DFT results

Lu2SbSe3I3 in #8, gap: HSE06, wavelength: 589, thickness: 500 by r2SCAN with independent particles and HSE06's gap, at 589 nm => refractive index n at 589 nm (below the direct band gap) 2.93, birefringence Δn at 589 nm for a photon energy below the direct gap 0.207
RbScF4 in #36 by r2SCAN+rVV10 => mass per unit volume 3.40 g cm⁻³, signed distance to the hull of all other phases (positive above) 29 meV per atom, E_coh 5.35 eV atom⁻¹
MnPtBi in F-43m by r2SCAN+rVV10 => calculated band gap Eg 0.00 eV
TlRhSnBr6 in P3 by vdW-DF-cx => cell volume per atom 28.9 A^3/atom
Rb2Pt3S4 in #69 by r2SCAN+rVV10 => bulk modulus 33 GPa
Ti3Cu2P4 in #164 by r2SCAN => calculated band gap Eg 0.00 eV
La2GaAlO6 in R-3 by r2SCAN => cell volume per atom 11.3 A^3/atom
KFe2SbO5 in #13 by r2SCAN+U => maximum local magnetic moment 3.65 μB, saturation magnetization 0.00 T, E(lowest non-FM order) − E(FM) -291 meV per magnetic atom
NbVSi4 in #181 by r2SCAN => mass per unit volume 5.21 g cm⁻³, signed distance to the hull of all other phases (positive above) 35 meV per atom, E_coh 5.43 eV atom⁻¹, DOS at EF 0.46 per eV per atom
NbI2Cl2 in Immm by rev-vdW-DF2 => E_form -1.00 eV atom⁻¹
K4Mn2OsAs4 in #121 by r2SCAN+rVV10 => E_form -0.42 eV atom⁻¹
AgBi2O2I3 in #129 by r2SCAN+rVV10 => E_form -0.88 eV atom⁻¹
KCo2O4 in P21/m by r2SCAN+U => mass per unit volume 4.27 g cm⁻³
KPtBe2 in #166 by r2SCAN+rVV10 => cell volume per atom 19.5 A^3/atom
ScPdCuAu in #129 by r2SCAN => net magnetic moment μ 0.00 μ_B/atom
Hg3Ti5O12 in #3 by PBE => net magnetic moment μ 0.00 μ_B/atom
Fe3Ir3Ga2 in I-42d by r2SCAN => E_form -0.34 eV atom⁻¹
ordered Cs0.5Rb0.5InF3 in #216 by r2SCAN => net magnetic moment μ 0.00 μ_B/atom
Mo3Re3Si2 in #155 by r2SCAN => net magnetic moment μ 0.00 μ_B/atom
corundum-type Co2O3 by r2SCAN+U => calculated direct band gap 2.43 eV
CuHgSI in #33 by PBE => mass per unit volume 6.42 g cm⁻³, signed distance to the hull of all other phases (positive above) 17 meV per atom, E_coh 2.24 eV atom⁻¹ [experimental value: CuHgSI (orthorhombic, low-temperature): density = 6.71 g/cm³]
Mg2TaN3 in #36 by HSE06 => E_form -1.12 eV atom⁻¹
GdReC2 in P63/mmc by r2SCAN => maximum local magnetic moment 6.89 μB, saturation magnetization 1.65 T, Fermi-level spin polarization magnitude 27 %, E(lowest non-FM order) − E(FM) 1 meV per magnetic atom
EuAu4Ge2 in #65 by r2SCAN => mass per unit volume 12.87 g cm⁻³, signed distance to the hull of all other phases (positive above) 14 meV per atom, E_coh 3.77 eV atom⁻¹, DOS at EF 0.43 per eV per atom
Ba2LaFeS5 in #69 by r2SCAN => maximum local magnetic moment 3.52 μB, saturation magnetization 0.00 T, E(lowest non-FM order) − E(FM) -21 meV per magnetic atom
Ti2TcAu in #225 by r2SCAN => cell volume per atom 15.7 A^3/atom
HgZrF6 in #98 by r2SCAN => E_form -3.10 eV atom⁻¹
MgBeSiO4 in #82 by r2SCAN => cell volume per atom 10.4 A^3/atom
α2-Ti3Al by r2SCAN => cell volume per atom 16.6 A^3/atom [experimental value: volume = 16.72 Å³/atom (300 K, diffraction)]
K2RhTe2 in #71 by r2SCAN+rVV10 => mass per unit volume 4.57 g cm⁻³, signed distance to the hull of all other phases (positive above) 122 meV per atom, E_coh 3.29 eV atom⁻¹, DOS at EF 0.24 per eV per atom
CuB6S3 in #148 by PBE => cell volume per atom 12.2 A^3/atom
LuOCl in #59 by rev-vdW-DF2 => cell volume per atom 20.9 A^3/atom